DFT results

Task: estimate the PET-OMAD-S (machine-learned potential) result for Cu<sub>2</sub>SnS<sub>3</sub> (space group Imm2, no. 44).
Answer: volume per atom 19.5 A^3/atom
In experiments on Cu2SnS3 (Cc), the volume is 20.06 Å³/atom (293 K, diffraction).

Task: estimate the r2SCAN+D3(BJ) result for Hg<sub>6</sub>SeS<sub>5</sub> (space group P1, no. 1) (remark: doubtful).
Answer: hole effective mass m<sub>h</sub>* harmonically averaged over directions 1.170 m0

Task: estimate the r2SCAN+D3(BJ) result for hexagonal GaTe (+2.4% uniaxial deformation along [1-100], cell otherwise fixed).
Answer: wavenumber of the lowest-lying optical phonon at the Brillouin zone centre (negative if imaginary) 14.76 cm⁻¹

Task: estimate the WC result for ZrCrAu8 (space group P4/m) (on the lattice of ZrTiAu8) (remark: doubtful).
Answer: spin polarization around the Fermi energy 41.59 %

Q: What does PET-OMat-S (machine-learned potential) give for Ba<sub>2</sub>AuSb (space group P4/mmm, no. 123) (remark: without LO-TO splitting)?
A: The highest optical phonon frequency at Γ is 102 cm⁻¹.

Task: estimate the r²SCAN result for beta-BeO (under biaxial strain of -1.2% in the (100) plane).
Answer: c-axis lattice parameter 2.653 Å, mass per unit volume 2.954 g cm⁻³, mean nearest-neighbour (NN) spacing 1.603 Å, minimum first-shell coordination distance d<sub>min</sub> of O 1.603 Å, distance from O to its farthest first-shell neighbor 1.673 Å and ε<sub>⊥</sub> (normal to the (100) plane) 0.872 %
Measurements on unstrained BeO (β, P42/mnm) find a = 4.75, c = 2.74 Å (high-temperature phase, prepared at 2100 C, X-ray diffraction). Measurements on unstrained BeO (β, tetragonal, P42/mnm) find a density of 2.69 g/cm³ (theoretical density, high-temperature phase).

Q: What does DFT-LDA give for Cu<sub>5</sub>ZnSe (space group P4/mmm, no. 123)?
A: The ΔE<sub>f</sub> is 0.04 eV per atom.

Q: What does r²SCAN give for CaMg5Se6 (space group C2/m) (-0.5% biaxial strain in the (100) plane)?
A: The cell parameter a is 6.817 Å, the cell parameter along the b axis is 11.73 Å, the c-axis lattice parameter is 6.766 Å, the mass per unit volume is 4.132 g cm⁻³, the mean nearest-neighbour (NN) spacing is 2.705 Å and the minimum first-shell coordination distance d<sub>min</sub> of Ca is 2.865 Å.